Calculated properties

rev-vdW-DF2 predicts that Ag3VTe4 (space group P-43m) has a volume of 33.0 Å³/atom.
DFT (r2SCAN) predicts that Cs2MgPbSe3S (space group Cm) has a volume of 33.3 Å³/atom.
B3PW91 gives MgCdSn2Sb4 (space group I-4) a volume of 35.0 Å³/atom.
optB88-vdW gives SrMgIn2Zn2 (space group P-3m1) a volume of 24.0 Å³/atom.
MACE-MPA-0 (machine-learned potential) predicts that LaC8 (space group P6/mmm) has a volume of 11.5 Å³/atom.
PET-OMAD-S (machine-learned potential) gives Ca3Zn2Ga (space group P4/mmm) (-1% biaxial strain in the (100) plane) a volume of 23.4 Å³/atom.
PET-MAD-S 1.6+D3(BJ) (machine-learned potential) gives H (space group P6_3/mmc) (at 1 GPa) a volume of 8.7 Å³/atom.
r²SCAN+D4 predicts that GaSb (+2% biaxial strain in the (001) plane) has a volume of 29.1 Å³/atom.
PET-MAD-S 1.6+D3(BJ) (machine-learned potential) predicts that ZnIn2GeN4 (space group I-42m) has a volume of 13.3 Å³/atom.
When HgTe (F-43m) is measured, the volume is 33.85 Å³/atom (diffraction). Stillinger-Weber (force field) gives cubic HgTe (space group F-43m) a volume of 33.7 Å³/atom.
Experiment gives CdSe (P63mc) a volume of 28.05 Å³/atom (diffraction). WC gives CdSe (space group P6_3/mmc) a volume of 22.5 Å³/atom.
hybrid DFT (HSE06) predicts that Ba2NiN2 (space group Fmmm) has a volume of 21.5 Å³/atom.
r²SCAN+rVV10 predicts that InSiTe3 (space group C2/m) has a volume of 31.6 Å³/atom.
DFT (LDA) predicts that Ga4PAs2Sb (space group R3m) has a volume of 22.8 Å³/atom.
DFT (r2SCAN) predicts that PdCd2Ga (space group Fmmm) has a volume of 18.0 Å³/atom.
hybrid DFT (HSE06) gives GaAlN2 (space group Pmc21) (-3% biaxial strain in the (001) plane) a volume of 10.4 Å³/atom.
DFT-PBEsol predicts that CrB-type YGe (+0.8% biaxial strain in the (001) plane) has a volume of 22.3 Å³/atom.
DFT-PBEsol gives InAu2AsS4 (space group P1) a volume of 23.8 Å³/atom.
DFT (r2SCAN) predicts that AgCu2Al (space group P4/mmm) has a volume of 13.7 Å³/atom.
PET-OMat-S (machine-learned potential) predicts that Al5N2P2As (space group R3m) (-1% uniaxial strain along [1-100]) has a volume of 16.7 Å³/atom.
Experiment gives unstrained CrSi2 (P6422) a volume of 12.02 Å³/atom (diffraction). hybrid DFT (HSE06) gives hexagonal CrSi2 (+4.5% uniaxial strain along [11-20]) a volume of 11.8 Å³/atom.
DFT (r2SCAN) gives Bi2Sn2O7 (space group C2/m) a volume of 17.4 Å³/atom.
DFT-PBEsol gives RbGaH4 (space group F-43m) (+0.5% biaxial strain in the (111) plane) a volume of 17.1 Å³/atom.
HISS predicts that PdAl (space group R-3m) has a volume of 14.1 Å³/atom.